DFT results

| formula | space group | case | method | result | experiment |
|---|---|---|---|---|---|
| WMo3Te8 | Imm2 | -1% biaxial strain in the (010) plane | rev-vdW-DF2 | a-axis length 3.500 Å; b 28.28 Å; lattice parameter c 6.062 Å; crystal density 8.261 g cm⁻³; average nearest-neighbour interatomic distance 2.726 Å; shortest center-to-vertex distance in the Te coordination polyhedron 2.725 Å | - |
| FeSi-type RuSi | - | at 4.5 gigapascals | GGA-PBE | a-axis length 4.703 Å; crystal density 8.245 g cm⁻³; average nearest-neighbour interatomic distance 2.384 Å; shortest center-to-vertex distance in the Ru coordination polyhedron 2.384 Å; distance from Ru to its farthest first-shell neighbor 2.881 Å; volume change -2.050 % | RuSi (FeSi type, P213) at ambient pressure: a = 4.703 Å; RuSi (cubic, T^4, P213) at ambient pressure: density 8.3 g/cm³ |
| Ag₂Ni₃NbO₈ | R3̄m | - | PBE+U | a-axis length 6.259 Å; lattice parameter c 15.11 Å | - |
| FeV3O7 | R-3 | - | PBE+U | a-axis length 7.824 Å; lattice parameter c 14.59 Å | - |
| ordered Sc₀.₂₅In₀.₂₅Ga₀.₅N | Pm | [100] axis strained uniaxially by +4.5% | GGA-PBE | a-axis length 5.615 Å; b 3.344 Å; lattice parameter c 5.856 Å; crystal density 5.365 g cm⁻³; average nearest-neighbour interatomic distance 2.018 Å; shortest center-to-vertex distance in the Ga coordination polyhedron 1.959 Å | - |
| ordered Hf₀.₂₅Zr₀.₇₅N | Cmmm | +0.8% (010) biaxial strain | GGA-PBE | a-axis length 6.534 Å; b 9.138 Å; lattice parameter c 3.264 Å; crystal density 8.661 g cm⁻³; average nearest-neighbour interatomic distance 2.272 Å; shortest center-to-vertex distance in the Zr coordination polyhedron 2.285 Å | - |
| LuFe₂O₄ | C2/m | - | GGA-PBE | a-axis length 5.867 Å; b 3.433 Å; lattice parameter c 8.730 Å; crystal density 6.829 g cm⁻³; average nearest-neighbour interatomic distance 2.000 Å; β (conventional cell) 104.1 deg | a = 5.956, b = 3.437, c = 8.643 Å (synchrotron X-ray and neutron powder diffraction, on the paper's own axes) |
| ordered ZnGa₀.₅Al₁.₅O₄ | Cm | - | GGA-PBE | a-axis length 17.34 Å; b 3.119 Å; lattice parameter c 5.404 Å; crystal density 4.678 g cm⁻³; average nearest-neighbour interatomic distance 1.923 Å; β (conventional cell) 95.95 deg | - |
| Fe₂Ni₃Cd₃Ga₂ | Cmcm | - | GGA-PBE | a-axis length 4.072 Å; b 12.40 Å; lattice parameter c 12.25 Å | - |
| ordered Hg₀.₅Zn₀.₅S | P3m1 | +3% (112̄0) biaxial strain | r²SCAN | a-axis length 4.036 Å; lattice parameter c 34.19 Å; crystal density 5.862 g cm⁻³; average nearest-neighbour interatomic distance 2.439 Å; shortest center-to-vertex distance in the Hg coordination polyhedron 2.547 Å; distance from Hg to its farthest first-shell neighbor 2.581 Å | - |
| BiI3 | - | sheet | GGA-PBE | a-axis length 7.831 Å; average nearest-neighbour interatomic distance 3.121 Å; distance between the outermost atomic planes 3.645 Å | - |
| ordered Mg₀.₅Zn₀.₅Se | P3m1 | - | GGA-PBE | a-axis length 4.147 Å; lattice parameter c 6.787 Å; crystal density 4.069 g cm⁻³; average nearest-neighbour interatomic distance 2.513 Å; shortest center-to-vertex distance in the Se coordination polyhedron 2.486 Å; distance from Se to its farthest first-shell neighbor 2.608 Å | - |